{"compound": "tetragonal LaCuOS(103)", "space_group": "P4/nmm", "method": "r2SCAN", "surface energy [J/m2]": 0.78}
{"compound": "trigonal GaSiO₃", "space_group": "P3̄1m", "method": "r2SCAN", "electronic permittivity": 3.30, "lowest optical vibration at Γ [cm⁻¹]": 190, "highest vibration at Γ, with the longitudinal shift [cm⁻¹]": 942}
{"compound": "theta-Ni2Si", "space_group": "P63/mmc", "measured": "Ni2Si (Pbnm, Pnma): bulk modulus = 147 GPa (third-order Birch-Murnaghan fit to 75 GPa, X-ray diffraction)", "method": "r2SCAN", "bulk modulus [GPa]": 228}
{"compound": "rhombohedral Pb₂SeS", "space_group": "R3̄m", "measured": "PbS0.5Se0.5 (alloy, Fm-3m): band gap = 0.33 eV (300 K)", "method": "HSE06", "calculated least direct gap [eV]": 0.76}
{"compound": "rocksalt PbS(210)", "method": "r2SCAN", "surface energy [J/m2]": 0.28}
{"compound": "hexagonal Hf₂NbMn₃", "space_group": "P6₃/mmc", "method": "r2SCAN", "mean energy of a set of vacancies [eV]": 2.75}
{"compound": "BaGa(BO3)F2", "space_group": "P63/m, No. 176", "system": "copper incorporated on the boron sublattice", "method": "the study of a defect (r2SCAN, along one configuration coordinate)", "width of the defect's emission band at half its height, at 300 K [eV]": 0.69, "defect's Huang-Rhys factor": 16.8}
{"compound": "orthorhombic HfTiSb", "space_group": "Pnma", "method": "r2SCAN", "bulk modulus [GPa]": 125}
{"compound": "trigonal K₄Zr₅O₁₂", "space_group": "P3̄m1", "method": "r2SCAN", "density [g/cm³]": 4.34, "energy above competing phases [meV/atom]": -27, "cohesive energy [eV/atom]": 6.32}
{"compound": "tetragonal Sc₉In₃N₂", "space_group": "P4/mmm", "method": "r2SCAN+rVV10", "net moment [μB/atom]": 0.00}
{"compound": "Ca3Zn3Ga2", "space_group": "Cmcm", "system": "(010) surface", "method": "r2SCAN", "surface energy [J/m2]": 0.63}
{"compound": "triclinic Bi₄Nb₂O₁₁", "space_group": "P1̄", "method": "r2SCAN", "elongation of the equilibrium shape": 1.04, "flatness of the equilibrium shape": 1.39, "share of the equilibrium shape on its main form of face [%]": 32, "mean surface energy of the equilibrium shape [J/m²]": 0.491, "formation energy of a 5 nm particle [eV per atom]": -1.947, "sphericity of the equilibrium shape": 0.86}
{"compound": "cubic SmPd₃Se₄", "space_group": "Pm3̄n", "method": "r2SCAN", "density [g/cm³]": 7.54, "energy above competing phases [meV/atom]": 14, "states at Fermi level [per eV per atom]": 0.40}
{"compound": "rhombohedral TlAuO₂", "space_group": "R3̄m", "method": "r2SCAN", "energy of formation [eV/atom]": -0.50}
{"compound": "orthorhombic Ho₃GaO₆", "space_group": "Cmc2₁", "method": "r2SCAN", "remark": "4f moments left out", "net moment [μB/atom]": 0.00}
{"compound": "chalcostibite CuSbS₂", "space_group": "Pnma", "measured": "density = 4.959 g/cm³ (chalcostibite, natural mineral, specific gravity)", "method": "r2SCAN+D4", "density [g/cm³]": 5.04, "energy above competing phases [meV/atom]": 3}